Calculated properties

formula & space group & system & measured & theory & volume [Å³/atom] \\
\hline
PbO2 & I4/m & -1.5% uniaxial strain along [110] & unstrained PbO2 (P42/mnm): volume = 13.88 Å³/atom (diffraction) & CHGNet 0.3.0 (machine-learned potential) & 18.2 \\
HfReSe2Te2 & P-6m2 & - & - & LDA & 23.6 \\